Simulation summary

gamma-Si3N4 by r²SCAN => modulus of rigidity (G) 274 GPa, Young's modulus E 640 GPa [experiment: shear modulus 247.5 GPa (cubic spinel (gamma), ceramic, Brillouin scattering), Young's modulus 583.8 GPa (cubic spinel (gamma), ceramic, Brillouin scattering)]
Ta3Nb3Ir22 in R3 by r²SCAN => modulus of rigidity (G) 219 GPa, Young's modulus E 543 GPa